DFT results

We ran DFT-PBEsol on Zr2FeBiTe2 (No. 115) (+1.5% isotropic strain within the (001) plane) and found that its net magnetic moment μ is 0.3 Bohr magnetons per atom.

We ran DFT-r2SCAN on cubic perovskite SrRuO3 (remark: doubtful) and found that its net magnetic moment μ is 0.4 Bohr magnetons per atom. Measurements on SrRuO3 (orthorhombic distorted perovskite (GdFeO3 type), Pnma) find a saturation moment per atom of 0.28 μB (high-field magnetization).

We ran DFT-PBEsol on MoCrSi2S2 (No. 10) (remark: not the ground state) and found that its net magnetic moment μ is 0.2 Bohr magnetons per atom.

When Na3CuV3O8 (No. 2) is calculated with DFT-r2SCAN, the net magnetic moment μ is 0.3 Bohr magnetons per atom.